DFT results

[r2SCAN+U] Fe2SiO5 (I41/amd, No. 141): volume = 11.3 Å3/atom
[r2SCAN] hcp Re (P63/mmc): volume = 14.7 Å3/atom [expt.: volume 14.71 Å³/atom (diffraction)]
[r2SCAN] ordered W0.5Mo1.5N3 (R3, No. 146): volume = 10.9 Å3/atom
[r2SCAN+rVV10] MgSb2O6 (Pbcn, No. 60): volume = 11.0 Å3/atom [expt.: MgSb2O6 (P42/mnm): volume 10.97 Å³/atom (diffraction)]
[r2SCAN] Ba2CaY2C3 (P21/m, No. 11): volume = 30.8 Å3/atom
[r2SCAN] VN (R-3m, No. 166): volume = 8.5 Å3/atom [expt.: VN (Fm-3m): volume 8.82 Å³/atom (293 K, diffraction)]
[r2SCAN+rVV10] Ga3S4 (Imm2): volume = 24.9 Å3/atom
[r2SCAN] ordered In0.6Al0.4N (R3m, No. 160): volume = 13.5 Å3/atom
[r2SCAN] WRu3 (P63/mmc): volume = 14.0 Å3/atom
[r2SCAN] Ca3Zn2O5 (Pmn21): volume = 13.0 Å3/atom
[r2SCAN] CuScAlO4 (P2/c, No. 13): volume = 10.7 Å3/atom
[r2SCAN] Zr3Mn2Rh8Ga4Sn (P3m1): volume = 15.4 Å3/atom
[r2SCANh] Sr2ScO3 (Immm, No. 71): volume = 16.0 Å3/atom
[r2SCAN+rVV10] AgZn2BSe4 (I-42m): volume = 20.7 Å3/atom
[r2SCAN] SrRh2Se4 (P21/m): volume = 24.2 Å3/atom
[r2SCAN+rVV10] Pd2O(SO4) (P-1, No. 2): volume = 12.8 Å3/atom
[r2SCAN] Ti5Mn8 (Cm, No. 8): volume = 14.5 Å3/atom
[r2SCAN] Tc5RuSb (P21/m, No. 11): volume = 16.0 Å3/atom
[r2SCAN] Y3NiHfN5 (R3m): volume = 14.2 Å3/atom
[r2SCAN] GeS3 (P212121, No. 19): volume = 25.1 Å3/atom
[r2SCAN] Mg2Ti3O8 (P63mc): volume = 10.9 Å3/atom
[r2SCAN+D4] Ge2Sb2Te5 (P3m1, No. 156): volume = 30.6 Å3/atom
[r2SCAN] YCo3Si (R-3m, No. 166): volume = 14.0 Å3/atom
[r2SCAN] SrZnAl2S5 (Pna21, No. 33): volume = 25.1 Å3/atom
[r2SCAN] CaMnIrO6 (P-31c): volume = 12.2 Å3/atom
[r2SCAN+rVV10] InAlSn3N4 (Pm, No. 6): volume = 19.9 Å3/atom
[r2SCAN] Ta4B3 (Pmmn): volume = 12.2 Å3/atom
[r2SCAN] Na6BaI8 (Fm-3m, No. 225): volume = 37.4 Å3/atom
[r2SCAN] GaRuNbO6 (P21/c, No. 14), non-spin-polarized: volume = 10.8 Å3/atom
[HSE06] GeS2 (C2, No. 5): volume = 48.8 Å3/atom [expt.: GeS2 (I-42d): volume 22.88 Å³/atom (diffraction)]
[r2SCAN+rVV10] Y2Rh3AuZn2 (P4/mmm, No. 123): volume = 17.0 Å3/atom
[r2SCAN] Fe3ReO8 (C2, No. 5): volume = 10.8 Å3/atom